First-principles data

Compound & Symmetry & System & Theory & Result & experiment \\
\hline
Cu2 La1 O4 S2 Sb2 & I4/mmm & neutral Sb vacancy (V_Sb), periodic cell with 44 atoms & r²SCAN+D3(BJ) & density of states within about 0.4 eV of the Fermi level 0.386 states/eV per atom & - \\
TiIrGe & Pnma & - & r²SCAN+SOC & density of states within about 0.4 eV of the Fermi level 0.646 states/eV per atom & - \\
Cu1 Ga1 Zr1 & Imm2 & neutral Ga vacancy (V_Ga), periodic cell with 24 atoms & SOGGA & density of states within about 0.4 eV of the Fermi level 0.736 states/eV per atom & - \\
Al1 C2 W1 & P3m1 & neutral C-on-Al antisite defect (C_Al), periodic cell with 36 atoms & DFT-PBEsol & density of states within about 0.4 eV of the Fermi level 0.312 states/eV per atom & - \\
MgLa3O & Pm-3m & neutral Mg vacancy, 40-atom cell & DFT-HSE06 & density of states within about 0.4 eV of the Fermi level 0.749 states/eV per atom & - \\
A15 Nb3Pt & Pm-3n & substitutional Pb impurity at the Nb site (Pb_Nb), sublattice concentration 1/24 & DFT-HSE06 & density of states within about 0.4 eV of the Fermi level 0.714 states/eV per atom & - \\
CuAl2-type iron hemiboride & - & - & DFT-HSE06 & density of states within about 0.4 eV of the Fermi level 0.301 states/eV per atom; spin polarisation near the Fermi level -19.01 %; largest spin moment on one atom 2.817 μB & ordered moment 1.9 μB (tetragonal CuAl2-type, for Fe) \\
VRh3 & Pm-3m & Ti substituting for V, 12.5% Ti & DFT-r2SCAN & density of states within about 0.4 eV of the Fermi level 0.668 states/eV per atom & - \\